Simulation summary

| formula | space group | case | functional | remark | result | observed |
|---|---|---|---|---|---|---|
| Ga2AlSb3 | C2/m | - | DFT (r2SCAN) | - | lattice constant a 5.985 angstrom; length of lattice vector b 5.700 angstrom; lattice constant c 8.186 angstrom; D_calc 6.358 g/cc; average nearest-neighbor distance 2.850 angstrom; conventional-cell β 95.94 degrees | - |
| Ba3SeTe2 | P-6m2 | - | DFT (PBE) | without LO-TO splitting | highest-frequency Γ mode without LO–TO splitting 135 cm-1 | - |
| InAlCO | P3m1 | under biaxial strain of +1.2% in the (0001) plane | DFT (PBEsol) | - | theoretical energy band gap 0.00 eV | - |
| GeGa2Te4 | I-4m2 | - | DFT (r2SCAN) | - | formation enthalpy -0.06 eV per atom | - |
| MgS | P6_3mc | - | DFT (PBEsol) | - | m_e* 0.25 m_0 | - |
| NiSb2 | Pnnm | -1.2% biaxial strain in the (001) plane | MACE-MPA-0 (machine-learned potential) | - | E(ε) − E(0) 3.073 meV/atom; mean in-plane stress (negative in compression) -1.964 GPa | - |
| GeBi2Se2Te2 | I-4m2 | - | revPBE | - | formation enthalpy -0.13 eV per atom | - |
| Co2AgCu3 | Pm | cell parameters taken from Pt2AgCu3 | DFT (r2SCAN) | - | net spin moment 0.64 μ_B/atom | - |
| SnHfSiO6 | P2 | -1.5% strain applied along the [010] axis | DFT (PBEsol) | - | m_e* 0.82 m_0 | - |
| Ba2ZrTiO6 | Pmm2 | +1.6% [100] uniaxial strain, lateral dimensions fixed | PET-OMat-S (machine-learned potential) | - | E(ε) − E(0) 2.836 meV/atom; uniaxial tensile stress (negative in compression) 3.900 GPa | - |
| InGa4AlAs6 | P3m1 | -1.5% strain applied along the [0001] axis | HSE06@PBE | - | theoretical energy band gap 0.98 eV | - |
| hexagonal close-packed Li | - | under biaxial strain of +1.2% in the (11-20) plane | DFT (PBEsol) | - | lattice constant a 3.081 angstrom; lattice constant c 5.048 angstrom; D_calc 0.561 g/cc; average nearest-neighbor distance 3.032 angstrom; smallest first-neighbour distance of lithium 3.032 angstrom; longest center-to-vertex distance in the Li coordination polyhedron 3.091 angstrom | unstrained Li (hcp, P63/mmc): density = 0.544 g/cm³ (78 K, X-ray diffraction); unstrained Li (β (A3, hcp), P63/mmc): a = 3.111 Å (below 78 K) |
| HfCoNiSi2 | F222 | F222 atomic arrangement | DFT (PBE) | - | formation enthalpy -0.73 eV per atom | - |
| BaSrZrSnO6 | F-43m | +2% biaxial strain in the (001) plane | DFT-LDA | - | V/N 13.9 Å³ per atom | - |
| Pt2In3 | P-3m1 | - | DFT (PBEsol) | - | D_calc 12.30 g/cc; average nearest-neighbor distance 2.726 angstrom; lattice constant a 4.542 angstrom; lattice constant c 5.548 angstrom; average distance from the In site to its first coordination shell 2.960 angstrom | a = 4.53, c = 5.51 Å (D5_13) |
| Ni2SO | P4/mmm | - | PW91 | doubtful | V/N 11.3 Å³ per atom | - |
| orthorhombic SiS2 | Ibam | +0.8% biaxial strain in the (001) plane | SevenNet-0+D3(BJ) (machine-learned potential) | - | E(ε) − E(0) 0.256 meV/atom; mean in-plane stress (negative in compression) 0.207 GPa | - |
| cubic BaCrO3 | - | - | DFT-LDA | not the ground state; doubtful: it includes the strain energy of another functional's geometry | formation enthalpy -2.67 eV per atom | - |
| GaTe | - | isolated sheet | DFT (PBE) | - | VBM depth below vacuum 5.30 eV | - |
| In2AlAs3 | P3m1 | - | DFT-LDA | - | V/N 25.7 Å³ per atom | - |
| CrN | I4/mmm | - | DFT (PBE) | doubtful | electronic DOS in a window of about ±0.4 eV centered on the Fermi energy 0.551 states/eV per atom | - |
| cubic GaN | - | - | DFT (PBEsol) | - | incompressibility 200 GPa | GaN (hexagonal): bulk modulus = 210 GPa (derived from measured elastic constants, Brillouin scattering) |
| ZrTaC2 | R-3m | - | DFT (r2SCAN) | - | V/N 12.0 Å³ per atom | - |
| In4As2NSb | Pm | - | DFT (PBEsol) | - | electronic DOS in a window of about ±0.2 eV centered on the Fermi energy 0.124 states/eV per atom | - |
| Sn4Pb4C5Ge3 | P3m1 | - | DFT-LDA | doubtful: it includes the strain energy of another functional's geometry | formation enthalpy 0.95 eV per atom | - |
| Zn2VAsO7 | C2/m | C2/m configuration, 100% heteroatomic pairs | DFT (PBEsol) | - | D_calc 4.651 g/cc; average nearest-neighbor distance 1.779 angstrom; lattice constant a 10.67 angstrom; length of lattice vector b 8.710 angstrom; lattice constant c 6.221 angstrom; conventional-cell β 114.4 degrees | - |
| AuBi3 | Fm-3m | - | DFT (PBE) | doubtful | electronic DOS in a window of about ±0.2 eV centered on the Fermi energy 0.668 states/eV per atom; Fermi velocity averaged over the Fermi surface 7.308 10⁵ m/s | - |
| Fe5Mo3 | Im-3m | - | EAM (force field) | - | arithmetic mean of the Voigt and Reuss shear moduli 89.26 GPa; modulus of elasticity (Hill average) 233.4 GPa; stiffness matrix element C11 289.9 GPa; stiffness matrix element C12 158.7 GPa; stiffness matrix element C44 109.7 GPa | - |
| V5HfCN5 | P3m1 | - | GFN1-xTB (tight binding) | - | V/N 8.8 Å³ per atom | - |
| Co2Pt2PdNi | C2/m | pressurized to 3 GPa | EAM (force field) | - | V/N 12.7 Å³ per atom | - |
| beta-quartz GeO2 | P6222 | - | PET-OMat-S+D3(BJ) (machine-learned potential) | - | V/N 16.6 Å³ per atom | GeO2 (P42/mnm): volume = 9.21 Å³/atom (diffraction) |
| NiAl2 | P-3m1 | under biaxial strain of +1% in the (0001) plane | DFT (r2SCAN) | - | V/N 13.6 Å³ per atom | - |